Task: estimate the r²SCAN result for ZrAl2Ge2 [Cmcm, orthorhombic].
Answer: real dielectric function ε1(633 nm) 8.4 and imaginary permittivity ε″ at 633 nm 39

Task: estimate the r²SCAN+rVV10 result for La4As2Cl3 [P-3m1, trigonal].
Answer: unscreened Drude plasma frequency ħω_p 3.00 eV, smallest principal Drude plasma energy ħω_p 0.29 eV, lowest-energy plasmon 1.78 eV, width of the transparency window above the plasmon 0.00 eV, absorptance averaged over the solar spectrum in the opaque limit 56 % and luminous transmittance of a 10 nm thick film 78 %

Task: estimate the r²SCAN result for BaMgInGa2 [I-4m2, tetragonal].
Answer: formation energy -0.49 eV atom⁻¹

Task: estimate the r²SCAN result for Sr2Au2In3 [C2/m, monoclinic].
Answer: computed band gap with SOC 0.00 eV

Task: estimate the r²SCAN+rVV10 result for C6H10AuCl [P41].
Answer: volume 10.4 Å^3/atom
When it is measured, the volume is 10.99 Å³/atom (100 K, diffraction).

Task: estimate the r²SCAN result for Pd2Ge3 [Pnma, orthorhombic].
Answer: unscreened Drude plasma frequency ħω_p 3.75 eV, smallest principal Drude plasma energy ħω_p 1.90 eV, lowest-energy plasmon 17.39 eV, absorptance averaged over the solar spectrum in the opaque limit 38 %, luminous transmittance of a 10 nm thick film 17 % and energy width ΔE of the hyperbolic window 0.00 eV

Task: estimate the r²SCAN result for Ca2Ti7O16 [R-3, rhombohedral].
Answer: in-plane (ab) hole effective mass 2.7 m_e and effective mass of holes in the c direction 16 m_e

Q: What does r²SCAN give for Hf2Ni9Ga [P4/mmm, tetragonal]?
A: The elastic constant C11 is 285 GPa, the elastic constant C12 is 155 GPa, the elastic constant C13 is 161 GPa, the elastic constant C33 is 279 GPa, the elastic constant C44 is 127 GPa and the elastic constant C66 is 117 GPa.

Q: What does r²SCAN shifted to the HSE06 gap + SOC give for BaCaBi4O8 [R3m, rhombohedral]?
A: The real part of the refractive index at 589 nm with the electric field perpendicular to c is 2.65 and the refractive index nc at 589 nm is 2.80.

Task: estimate the r²SCAN result for Ni3AuSn6 [R-3m, rhombohedral].
Answer: volume 19.9 Å^3/atom

Q: What does r²SCAN give for CaLa2Ni6Pt3 [R-3m]?
A: The DOS(EF) (with SOC) is 0.55 per eV per atom and the E_coh with spin-orbit coupling is 4.86 eV atom⁻¹.

Task: estimate the r²SCAN+rVV10 result for Ba2RuZnN [P4/mmm, tetragonal].
Answer: Ru quadrupolar coupling constant CQ (absolute value) 245 MHz, frequency of the uppermost Ru NQR line 73.6 MHz, electric field gradient Vzz at Zn -3.06 ×10²¹ V/m², asymmetry parameter η of the Zn EFG tensor 0.00, Zn quadrupolar coupling constant CQ (absolute value) 9.01 MHz and frequency of the uppermost Zn NQR line 2.70 MHz